DFT results

| formula | space group | system | method | remark | result | experimental value |
|---|---|---|---|---|---|---|
| ordered Ge0.5Si2.5N4 | I-4 | under uniaxial strain of -3% in the [110] direction | DFT-PBEsol | - | cell volume per atom 10 Å3/atom | - |
| MgNi2O3 | P-3m1 | - | PET-OMat-S (machine-learned potential) | - | C44 103.1 GPa; ν_VRH 0.256; longitudinal sound velocity v_l (polycrystalline) 7.448 km s⁻¹; isotropic aggregate V_S 4.265 km s⁻¹; Debye temperature Θ_D from the average sound velocity 666.8 K | - |
| ordered Cd0.5Zn0.5Se0.5Te0.5 | R3m | biaxial ε_∥ = +2.4%, (10-10) plane | MACE-MPA-0 (machine-learned potential) | - | cell volume per atom 31 Å3/atom | - |
| Ba2InTaO6 | P4/mmm | - | PET-OMAD-S (machine-learned potential) | - | lowest optical phonon frequency at Γ (imaginary shown as negative) -101.0 cm^-1 | - |
| AlB5N4As2 | P3m1 | - | DFT-r2SCAN | - | DOS within ~0.4 eV of E_F 0.261 states/eV per atom | - |
| NbWS4 | P-6m2 | - | DFT-r2SCAN | doubtful: it includes the strain energy of another functional's geometry | heat of formation -1.0 eV atom⁻¹ | - |
| MgZn3S4 | P3m1 | -3.6% uniaxial strain along [0001] | PET-MAD-S 1.6 (machine-learned potential) | - | total energy per atom referenced to zero strain 8.849 meV/atom; uniaxial stress σ (positive in tension) -3.763 GPa | - |
| CuInSe2 | R3m | - | PET-OMat-S (machine-learned potential) | - | lowest optical phonon frequency at Γ (imaginary shown as negative) 36.20 cm^-1 | - |
| ScTe2As3Se | R3m | - | PBE+D3(BJ) | - | cell volume per atom 24 Å3/atom | - |
| MgGaAlO4 | Imma | -1.6% uniaxial strain along [100] | PET-OMAD-S (machine-learned potential) | - | total energy per atom referenced to zero strain 1.919 meV/atom; uniaxial stress σ (positive in tension) -3.907 GPa | - |
| TiPt7Si5Ge3 | Pm | under uniaxial strain of +0.75% in the [100] direction | DFT (LDA) | - | cell volume per atom 15 Å3/atom | - |
| Ga4AsPSb2 | Pm | - | PET-MAD-S 1.6 (machine-learned potential) | - | G_VRH 37.74 GPa; aggregate Young's modulus Y (VRH) 93.10 GPa; ν_VRH 0.234; Vickers hardness (empirical model) 5.698 GPa; longitudinal sound velocity v_l (polycrystalline) 4.557 km s⁻¹; isotropic aggregate V_S 2.687 km s⁻¹ | - |
| ordered Ge0.625Si0.375 | R3m | biaxial ε_∥ = +3%, (0001) plane | GFN1-xTB (tight binding) | - | cell volume per atom 24 Å3/atom | - |
| In4GaP5 | Imm2 | - | DFT-HSE06 | - | calculated direct band gap 1.643 eV | Ga0.2In0.8P (alloy, F-43m): band gap 1.54 eV (single crystal, 300 K, direct, absorption) |
| Sn4ZnS5 | I4/mmm | at 4.5 GPa | DFT-HSE06 | doubtful: the gap is so narrow that the bands may be crossed or inverted | calculated direct band gap 1.050 eV | - |
| Li2AlPTe | P4/mmm | on the lattice of Li2GaPTe | PET-OMat-S (machine-learned potential) | without LO-TO splitting | maximum zone-center phonon frequency (no LO-TO splitting) 399 cm^-1 | - |
| Ba2SbNbTe6 | P-3m1 | - | DFT-PBEsol | - | calculated density 6.225 g/cm³; mean NN distance 3.021 angstrom; lattice parameter a 7.540 angstrom; c-axis lattice parameter 6.800 angstrom; ⟨d⟩ from the Te site to its 2 NNs 2.885 angstrom | - |
| kesterite Ag2ZnSnS4 | - | - | DFT-PBEsol | - | electron effective mass m* 0.08 m_e | - |
| Sn3C3Si2 | P3m1 | - | PET-MAD-S 1.6 (machine-learned potential) | - | C44 60.62 GPa | - |
| ordered Si0.5Ge0.5 | P3m1 | biaxial ε_∥ = +2%, (0001) plane | DFT-HSE06 | - | calculated direct band gap 0.778 eV | - |
| chalcopyrite ZnSnAs2 | - | - | WC | - | cell volume per atom 25 Å3/atom | volume 25.04 Å³/atom (diffraction) |
| GeSSe | P3m1 | - | PBE+D3(BJ) | - | heat of formation -0.2 eV atom⁻¹ | - |
| BaSrTi2O6 | P4mm | -1.6% uniaxial strain along [110] | DFT-PBEsol | - | strain averaged over the two transverse directions 0.519 % | - |
| GaAl2N3 | P3m1 | +1% biaxial strain in the (11-20) plane | PET-OMat-S (machine-learned potential) | - | cell volume per atom 11 Å3/atom | - |
| SiO2 | C2 | at 2.5 GPa | PET-OMat-S+D3(BJ) (machine-learned potential) | - | cell volume per atom 16 Å3/atom | SiO2 (P3221) at ambient pressure: volume 12.55 Å³/atom (diffraction) |
| Sn2GeSi | Pmm2 | +2% biaxial strain in the (001) plane, other dimensions held | PET-OMat-S (machine-learned potential) | without LO-TO splitting | maximum zone-center phonon frequency (no LO-TO splitting) 309 cm^-1 | - |
| ordered GaP0.5As0.5 | F-43m | - | DFT (LDA) | - | heat of formation -0.4 eV atom⁻¹ | - |
| GaAl2P2N | P3m1 | - | DFT-PBEsol | - | bulk elastic modulus 103 GPa | - |
| fcc Tc | - | - | PW91 | - | DOS within ~0.2 eV of E_F 1.132 states/eV per atom; ⟨v_F⟩ 6.713 10⁵ m/s; G_VRH 138.6 GPa; aggregate Young's modulus Y (VRH) 359.4 GPa; C11 429.1 GPa; C12 226.7 GPa | Tc (hcp, P63/mmc): shear modulus 123 GPa (polycrystal, 298 K), Young's modulus 322 GPa |
| FeLi3 | Pm-3m | - | DFT-r2SCAN | - | net spin moment 0.8 μB per atom | - |
| BaCdAsF | P4/nmm | - | DFT-PBE | - | direction-averaged hole mass m_h (harmonic mean) 0.372 m_e | - |
| Ba2PbTi3O9 | P4/mmm | - | DFT-PBEsol | - | lattice parameter a 3.955 angstrom; c-axis lattice parameter 11.85 angstrom; calculated density 6.894 g/cm³; mean NN distance 2.134 angstrom | - |